DFT results

With MACE-MPA-0 (machine-learned potential), we obtain for Si<sub>3</sub>C (P-4m2, No. 115) (remark: doubtful: it relaxed to a cell whose proportions differ from the given one's by over 8%; without LO-TO splitting) a highest optical phonon frequency at Γ of 538 cm-1.

Calculations on Si2GeSn (Pm) (+4.5% biaxial strain in the (010) plane, other dimensions held) with r2SCAN (remark: without LO-TO splitting) yield a highest optical phonon frequency at Γ of 404 cm-1.

Calculations on LuInSi2O7 (C2) with MACE-MPA-0+D3(BJ) (machine-learned potential) (remark: without LO-TO splitting) yield a highest optical phonon frequency at Γ of 1090 cm-1.

With PBEsol, we obtain for AgAu<sub>3</sub>O<sub>2</sub> (R-3m, No. 166) ((0001) plane strained biaxially by -1.5%) (remark: without LO-TO splitting) a highest optical phonon frequency at Γ of 559 cm-1.

Calculations on Cd<sub>2</sub>HgS<sub>3</sub> (I-4m2, No. 119) ((001) plane strained biaxially by -2%) with Stillinger-Weber (force field) (remark: without LO-TO splitting) yield a highest optical phonon frequency at Γ of 383 cm-1.

With PBEsol, we obtain for cubic perovskite strontium zirconium oxide (pressure: 1.5 GPa) (remark: without LO-TO splitting) a highest optical phonon frequency at Γ of 583 cm-1.

Calculations on GaAlSbBi (P3m1) (+1.5% biaxial strain in the (0001) plane) with PBE (remark: without LO-TO splitting) yield a highest optical phonon frequency at Γ of 291 cm-1.

Calculations on AcI3 (P63/m) with r2SCAN+D4 (remark: without LO-TO splitting) yield a highest optical phonon frequency at Γ of 114 cm-1.

Experiment gives GaAs (F-43m) at ambient pressure a highest zone-centre phonon of 269.1 cm⁻¹ (polycrystal, 295 K, micro-Raman). Calculations on zincblende gallium(III) arsenide (F-43m, No. 216) (pressure: 4 GPa) with PBE (remark: without LO-TO splitting) yield a highest optical phonon frequency at Γ of 270 cm-1.

Calculations on hcp yttrium ((0001) plane strained biaxially by +1.2%) with PET-OMat-S (machine-learned potential) (remark: without LO-TO splitting) yield a highest optical phonon frequency at Γ of 149 cm-1.

Calculations on Au<sub>5</sub>HI<sub>4</sub> (I4/mmm, No. 139) with r2SCAN+D3(BJ) (remark: without LO-TO splitting) yield a highest optical phonon frequency at Γ of 147 cm-1.

Calculations on NaZnBO<sub>3</sub> (C2/c, No. 15) with SevenNet-l3i5+D3(BJ) (machine-learned potential) (remark: without LO-TO splitting) yield a highest optical phonon frequency at Γ of 1215 cm-1.

When MgGeO3 (R-3) is measured, the highest zone-centre phonon is 719 cm⁻¹ (powder, 293 K, Raman spectroscopy). With PBEsol, we obtain for ilmenite-type MgGeO3 (R-3) (remark: without LO-TO splitting) a highest optical phonon frequency at Γ of 686 cm-1.

Calculations on a 2D sheet of BiSbSe<sub>2</sub>Te with PET-OMat-S+D3(BJ) (machine-learned potential) (remark: without LO-TO splitting) yield a highest optical phonon frequency at Γ of 193 cm-1.

With SevenNet-l3i5 (machine-learned potential), we obtain for HfWN<sub>2</sub> (P-3m1, No. 164) (remark: without LO-TO splitting) a highest optical phonon frequency at Γ of 478 cm-1.

With PET-OMat-S (machine-learned potential), we obtain for MgY2Se4 (P-6m2) (remark: without LO-TO splitting) a highest optical phonon frequency at Γ of 288 cm-1.